Computed values

* Ti6Zn5In [Immm]: r²SCAN cell volume per atom 16.0 Å3/atom
* orthorhombic InSbP4O14 [Pna21, No. 33]: r2SCAN, from the elastic constants longitudinal elastic wave velocity of the polycrystalline aggregate 5.89 km s⁻¹, transverse elastic wave velocity v_t of the polycrystalline material 3.66 km s⁻¹, Debye temperature (T_D) derived from the elastic tensor 510 K
* orthorhombic strontium palladium tin antimonide (SrPdSnSb) [Cmcm, No. 63]: r2SCAN+rVV10 ΔH_f -0.79 eV/atom
* YTeBr [Pmmn]: Boltzmann equation in r2SCAN+rVV10 relative coherence contribution to the lattice thermal conductivity at room temperature (dispersion-corrected r2SCAN) 1.78 %, lattice thermal conductivity anisotropy ratio κ_max/κ_min at room temperature (BTE, r2SCAN) 6.75, lattice contribution to the thermal conductivity along the least conducting axis at room temperature, calculated by solving the BTE with the r²SCAN functional 0.89 W/mK, mode-averaged phonon linewidth normalized by frequency at room temperature in r2SCAN with van der Waals corrections 1.8 %, average lattice thermal conductivity at room temperature from the Boltzmann transport equation with r2SCAN 4.10 W/mK
* trigonal calcium niobium oxide (Ca5Nb4O15) [P-3c1, No. 165], (10-16) surface: r²SCAN surface energy per unit area 1.09 J/m²
* rhombohedral Sb2Se2S [R-3m, No. 166]: HSE06 calculated energy gap 0.36 eV; vs lab value: Sb2Se2S (alloy, Pnma): band gap = 1.25 eV (nanostructure, optical absorption)
* orthorhombic yttrium molybdenum boride (YMoB4) [Pbam, No. 55]: strained cells' levels (r2SCAN, without spin-orbit coupling) valence-band deformation potential 2.7 eV
* orthorhombic indium aluminum nitride (InAl2N3) [Cmc21, No. 36]: HSEsol, of the electrons alone, at long wavelengths optical birefringence 0.042, refractive index 2.200